DFT results

Calculations on TaOF3 (space group Cmcm) with DFT-r2SCAN yield a volume of 13.3 Å³/atom. With optB86b-vdW, we obtain for BiTiO3Br (space group C2/m, No. 12) a volume of 17.1 Å³/atom. Calculations on Ga2UO6 (space group P-31m, No. 162) with r2SCAN+rVV10 yield a volume of 11.1 Å³/atom. With DFT-PBE, we obtain for rhombohedral trinickel disulfide a volume of 13.5 Å³/atom. In the lab, it shows a volume of 13.60 Å³/atom (diffraction). Calculations on Er2Ru2Pb (space group Cmmm, No. 65) with DFT-r2SCAN yield a volume of 22.6 Å³/atom. With DFT-r2SCAN, we obtain for BaLaFeH7 (space group F-43m, No. 216) a volume of 10.8 Å³/atom. With r2SCAN+rVV10, we obtain for ThSe2 (space group Fm-3m) a volume of 28.1 Å³/atom. Experiment gives ThSe2 (Pnma) a volume of 25.41 Å³/atom (diffraction). Calculations on Pd6AuBi (space group Fm-3m, No. 225) with r2SCAN+rVV10 yield a volume of 16.1 Å³/atom. With DFT-r2SCAN, we obtain for NaLi3O2 (space group P-4m2, No. 115) a volume of 9.7 Å³/atom. With r2SCAN+rVV10, we obtain for LiLu2Os (space group Fm-3m, No. 225) (without spin polarization) a volume of 18.9 Å³/atom. With DFT-r2SCAN, we obtain for tantalum oxyphosphate (space group Cmcm, No. 63) a volume of 14.8 Å³/atom. Experimentally, TaO(PO4) (P21/c) has a volume of 14.08 Å³/atom (diffraction). Calculations on cesium tungstate (space group Pnma, No. 62) with DFT-r2SCAN yield a volume of 23.5 Å³/atom. With r2SCAN+D4, we obtain for LaBiO2Te (space group I4mm, No. 107) a volume of 21.1 Å³/atom. Calculations on RhPb (space group Pm-3m) with r2SCAN+rVV10 yield a volume of 18.4 Å³/atom. In the lab, RhPb (P6/mmm) shows a volume of 20.61 Å³/atom (diffraction). Calculations on Th3O4Se2 (space group I4/mmm, No. 139) with DFT-r2SCAN yield a volume of 17.7 Å³/atom. With DFT-r2SCAN, we obtain for NaBH3 (space group C2/m) a volume of 9.5 Å³/atom. With DFT-r2SCAN, we obtain for Ga3AsTe2 (space group P6_3/mcm, No. 193) a volume of 32.0 Å³/atom. With r2SCAN+rVV10, we obtain for KAuS2 (space group P4/mbm, No. 127) a volume of 24.0 Å³/atom. With HSE06+D3, we obtain for defect chalcopyrite ZnGa2Se4 (space group I-4) a volume of 23.1 Å³/atom. Calculations on ZnAl2Rh2O7 (space group R3m, No. 160) with DFT-r2SCAN yield a volume of 10.2 Å³/atom. Calculations on ThCr2Si2 (space group I4/mmm) with DFT-PBE yield a volume of 17.4 Å³/atom. With DFT-r2SCAN, we obtain for Ca2BeSi2O7 (space group P-42_1m, No. 113) a volume of 11.4 Å³/atom. Measurements on it find a volume of 11.50 Å³/atom (diffraction). Calculations on Ga4Te (space group P-3m1, No. 164) with DFT-r2SCAN yield a volume of 25.0 Å³/atom. With DFT-r2SCAN, we obtain for Ni3OsIr2Pt2 (space group P4/nmm) a volume of 13.2 Å³/atom.